DFT results

[r²SCAN] monoclinic Ag3Au8 [C2/m]: bulk modulus B0 = 138 GPa
[PET-OMat-S (machine-learned potential)] tetragonal Al2GePt2Ta [I4/mmm] (remark: without LO-TO splitting): highest phonon wavenumber at q = 0 (without LO–TO splitting) = 323 cm-1
[TASK] Mg3Hg3Se2Te4 [P3m1]: hole effective mass (harmonic mean over directions) = 0.236 m0
[LDA] SnGe2Br6 [C2/m]: formation energy per atom = -0.90 eV per atom
[PET-MAD-S 1.6+D3(BJ) (machine-learned potential)] rhombohedral BaPbF6 (barium hexafluoroplumbate) [R-3]: mean atomic volume = 14.9 Å3/atom; vs experiment: BaPbF6 (R-3m): volume 15.08 Å³/atom (diffraction)
[MACE-MPA-0 (machine-learned potential)] monoclinic AlGaMgS3Se [Cm]: mean atomic volume = 23.6 Å3/atom
[r²SCAN+rVV10] TiPtS2Se2 [P-3m1], -2.25% biaxial strain in the (11-20) plane: out-of-plane strain normal to (11-20) = 0.978 %
[PET-OMat-S (machine-learned potential)] hexagonal AlAuSc [P-62c], (10-10)-plane biaxial strain: +1.6%: strain energy = 4.691 meV per atom, direction-averaged in-plane stress σip (positive for tension) = 2.391 GPa
[r²SCAN] orthorhombic iron disilicide, (100)-plane biaxial strain: -1.5%: strain energy = 8.721 meV per atom, direction-averaged in-plane stress σip (positive for tension) = -7.828 GPa
[HISS] hexagonal Ge6Ni6Ti [P6/mmm]: net magnetization = 0.15 μ_B/atom
[GGA-PBEsol] vanadium dioxide(R): lattice parameter a = 4.540 Å, cell length c = 2.807 Å, mass per unit volume = 4.762 g/cm^3, mean nearest-neighbour (NN) spacing = 1.907 Å; vs experiment: a = 4.54 Å (rutile, X-ray diffraction), density 4.65 g/cm³ (tetragonal, theoretical density)
[GGA-PBEsol] cubic Ni2SbSc [Fm-3m]: mean atomic volume = 14.7 Å3/atom
[MACE-MPA-0 (machine-learned potential)] monoclinic AgGaO8Se2 [C2/m]: lowest zone-centre optic mode frequency (negative when imaginary) = 29.44 cm-1
[r²SCAN] Ti2CoPd2Si4 [P-3m1]: bulk modulus B0 = 157 GPa
[PET-MAD-S 1.6 (machine-learned potential)] orthorhombic BaO6SrZr2 [Imm2], uniaxial strain ∥ [100]: -1%: mean atomic volume = 14.3 Å3/atom
[rVV10] trigonal S3SeTiW [P3m1]: elastic tensor component C33 = 53.73 GPa, elastic tensor component C44 = 7.31 GPa, Hill-averaged Poisson ratio = 0.287
[GGA-PBEsol] orthorhombic CoFeMn2 [Imm2]: bulk modulus B0 = 233 GPa
[mBEEF] Ru2RhNiAl4 [P4mm]: mean atomic volume = 12.7 Å3/atom
[rev-vdW-DF2] 1T-hafnium ditelluride, +0.75% shear, axes [1-100] and [11-20]: DOS within ~0.2 eV of EF = 0.292 states/eV per atom, Fermi velocity averaged over the Fermi surface = 4.586 10⁵ m/s, strain energy = 0.154 meV per atom, τ = 0.227 GPa
[rVV10] C5H10CdN4O4S2 [P212121], at 6 GPa: lowest zone-centre optic mode frequency (negative when imaginary) = 37.88 cm-1
[MACE-MPA-0 (machine-learned potential)] hexagonal BiTi [P63/mmc], relaxed from P63/mmc: energy relative to the CsCl-type phase = -86.95 meV per atom
[GGA-PBEsol] orthorhombic CCo4O [Fdd2]: mean atomic volume = 9.7 Å3/atom
[HSE06] monoclinic Ba2BiO6Ta, (010)-plane biaxial strain: -3%: calculated minimum direct energy gap = 3.503 eV, hole effective mass (harmonic mean over directions) = 0.381 m0, direction-averaged in-plane stress σip (positive for tension) = -8.585 GPa; vs experiment: Ba2BiO6Ta (R-3): band gap 3.2 eV (film, 40 nm, optical absorption)
[r²SCAN] monoclinic Ca3Sn10Sr3 [C2]: formation energy per atom = -0.58 eV per atom